Simulation summary

At the DFT (r2SCAN) level, VNaO2 (P3m1) shows a max. atomic moment of 1.47 μB, a μ0M of 0.00 T and an energy of the lowest non-ferromagnetic order relative to the ferromagnetic state of -47 meV per magnetic atom. In experiments on VNaO2 (C2/m), the ordered moment is 0.98 μB (powder, for V).
According to DFT (r2SCAN), Ga3Ni2CoHf3 (P-62m) (remark: the magnetic order is undecided) has a max. atomic moment of 0.87 μB, a μ0M of 0.00 T, an unsigned degree of spin polarisation at EF of 0.0 % and an energy of the lowest non-ferromagnetic order relative to the ferromagnetic state of -2 meV per magnetic atom.
According to DFT-PBE, Hf5Fe2O13 (Cm) has a max. atomic moment of 3.61 μB, a μ0M of 0.00 T and an energy of the lowest non-ferromagnetic order relative to the ferromagnetic state of -153 meV per magnetic atom.
At the DFT (r2SCAN) level, Pt3MnNdB (P6/mmm) (remark: 4f moments left out) shows a max. atomic moment of 4.00 μB, a μ0M of 0.51 T, an unsigned degree of spin polarisation at EF of 4 % and an energy of the lowest non-ferromagnetic order relative to the ferromagnetic state of 13 meV per magnetic atom.
At the DFT (r2SCAN) level, CoLaGe (I41md) shows a max. atomic moment of 1.58 μB, a μ0M of 0.00 T, an unsigned degree of spin polarisation at EF of 0.0 % and an energy of the lowest non-ferromagnetic order relative to the ferromagnetic state of -57 meV per magnetic atom.
According to r²SCAN+U, AlNiLa2O6 (R32) (remark: the magnetic order is undecided) has a max. atomic moment of 1.18 μB, a μ0M of 0.10 T, an unsigned degree of spin polarisation at EF of 100 % and an energy of the lowest non-ferromagnetic order relative to the ferromagnetic state of 0.0 meV per magnetic atom.
According to DFT (r2SCAN), Zn26Sr40Ba9 (P2/m) (remark: the magnetic order is undecided) has a max. atomic moment of 0.14 μB, a μ0M of 0.00 T, an unsigned degree of spin polarisation at EF of 4 % and an energy of the lowest non-ferromagnetic order relative to the ferromagnetic state of 302 meV per magnetic atom.
According to r²SCAN+U, V3Mn2O8 (R-3) has a max. atomic moment of 3.96 μB, a μ0M of 0.00 T and an energy of the lowest non-ferromagnetic order relative to the ferromagnetic state of -10.4 meV per magnetic atom.